DFT results

Within GGA-PBEsol, Ti<sub>5</sub>RuFe<sub>4</sub> intermetallic [P4/mmm] is found to have a density of states within about 0.2 eV of the Fermi level of 0.337 states/eV per atom.

Cs<sub>3</sub>O<sub>4</sub>F [I4/mmm] (at 2 GPa) was studied in SCAN+rVV10, where its density of states within about 0.2 eV of the Fermi level equals 1.375 states/eV per atom.

Within r2SCAN+rVV10, FePd2Ni5 [I4/mmm] is found to have a density of states within about 0.2 eV of the Fermi level of 0.707 states/eV per atom, a spin polarisation near the Fermi level of -54.97 % and a largest spin moment on one atom of 3.143 μB.

Within HSEsol, RhCu<sub>3</sub>Al<sub>6</sub> intermetallic [P3m1] is found to have a density of states within about 0.2 eV of the Fermi level of 0.141 states/eV per atom.

Within LDA, the manganese tungsten nitride MnWN<sub>2</sub> [P6<sub>3</sub>/mmc] is found to have a density of states within about 0.2 eV of the Fermi level of 0.453 states/eV per atom, a shear modulus (Hill average) of 209.4 GPa, a Young's modulus (Hill average) of 518.5 GPa, an elastic constant C11 of 649.0 GPa, an elastic constant C12 of 196.3 GPa and an elastic constant C13 of 156.0 GPa.

the barium zinc bismuth antimonide BaZnBiSb [I4/mmm] was studied in GGA-PBEsol, where its density of states within about 0.2 eV of the Fermi level equals 0.209 states/eV per atom, its shear modulus (Hill average) equals 23.04 GPa, its Young's modulus (Hill average) equals 57.98 GPa, its elastic constant C11 equals 80.03 GPa, its elastic constant C12 equals 33.67 GPa and its elastic constant C13 equals 25.19 GPa.

the lanthanum silver sulfide LaAgS [P4/nmm] was studied in GGA-PBEsol, where its density of states within about 0.2 eV of the Fermi level equals 0.178 states/eV per atom.

Within r²SCAN, MnGa<sub>4</sub> intermetallic [Im-3m] (remark: not the ground state) is found to have a density of states within about 0.2 eV of the Fermi level of 0.282 states/eV per atom, a spin polarisation near the Fermi level of 68.16 %, a largest spin moment on one atom of 1.146 μB and an orbital moment of the most magnetic element of -0.005 μB. Experimentally, it has an ordered moment of 0.8 μB (cubic PtHg4 type, for Mn, 1.5 K, neutron powder diffraction).

Within r²SCAN, the hafnium indium gallium nitride Hf<sub>6</sub>InGaN [F-43m] is found to have a density of states within about 0.2 eV of the Fermi level of 0.818 states/eV per atom.

Within GGA-PBEsol, HfPo [Fm-3m] is found to have a density of states within about 0.2 eV of the Fermi level of 1.054 states/eV per atom and an energy relative to the NiAs type structure of 450.4 meV/atom.

Cu4AgAl5 [P4/mmm] (+2.4% uniaxial strain along [110]) was studied in PBEsol+D3(BJ), where its density of states within about 0.2 eV of the Fermi level equals 0.318 states/eV per atom.

Within r²SCAN, La<sub>2</sub>Ir<sub>4</sub>GeSi<sub>3</sub> [P-4m2] (-1.2% biaxial strain in the (001) plane) (remark: doubtful) is found to have a density of states within about 0.2 eV of the Fermi level of 0.537 states/eV per atom.

MgZr<sub>3</sub>Ir<sub>2</sub>NiGa<sub>2</sub> [Amm2] was studied in HSE, where its density of states within about 0.2 eV of the Fermi level equals 0.464 states/eV per atom.

TaNi2Pd [Pmmn] was studied in r²SCAN, where its density of states within about 0.2 eV of the Fermi level equals 0.567 states/eV per atom.

the zirconium tantalum germanide Zr<sub>3</sub>TaGe<sub>2</sub> [P-3m1] was studied in HSE, where its density of states within about 0.2 eV of the Fermi level equals 0.329 states/eV per atom.

Within GGA-PBEsol, Li2CaZrAs4 [P4mm] (+0.75% biaxial strain in the (110) plane) is found to have a density of states within about 0.2 eV of the Fermi level of 0.335 states/eV per atom, an energy relative to the unstrained cell of 0.768 meV/atom and a mean in-plane stress, positive in tension of 0.939 GPa.

Pt<sub>7</sub>Sn intermetallic [Fm-3m] was studied in LDA, where its density of states within about 0.2 eV of the Fermi level equals 1.135 states/eV per atom, its shear modulus (Hill average) equals 60.11 GPa, its Young's modulus (Hill average) equals 168.0 GPa, its elastic constant C11 equals 331.4 GPa, its elastic constant C12 equals 245.1 GPa and its elastic constant C44 equals 75.04 GPa.

Within HSE, Ag<sub>3</sub>In<sub>5</sub> intermetallic [Pmmm] is found to have a density of states within about 0.2 eV of the Fermi level of 0.318 states/eV per atom.

Within LDA, the hafnium zirconium silicide HfZrSi<sub>2</sub> [P4/mmm] (+3% uniaxial strain along [100]) is found to have a density of states within about 0.2 eV of the Fermi level of 0.249 states/eV per atom and a mean Fermi velocity of 3.874 10⁵ m/s.

Nb<sub>3</sub>Ni<sub>2</sub> intermetallic [P6<sub>3</sub>/mmc] (+3.38% shear strain between [11-20] and [0001]) was studied in vdW-DF2, where its density of states within about 0.2 eV of the Fermi level equals 1.292 states/eV per atom.

Zr<sub>4</sub>Cu intermetallic [C2/m] was studied in GGA-PBEsol, where its density of states within about 0.2 eV of the Fermi level equals 1.079 states/eV per atom.

the indium aluminum sulfide InAlS<sub>3</sub> [Pm-3m] was studied in HSE (remark: doubtful), where its density of states within about 0.2 eV of the Fermi level equals 0.534 states/eV per atom.

Within r2SCAN+D3(BJ), the tin selenide SnSe<sub>2</sub> [R3m] (at 0.5 GPa) is found to have a density of states within about 0.2 eV of the Fermi level of 0.272 states/eV per atom and a mean Fermi velocity of 4.858 10⁵ m/s.

SbPSe [P4/nmm] was studied in SCAN+rVV10 (remark: doubtful), where its density of states within about 0.2 eV of the Fermi level equals 0.426 states/eV per atom.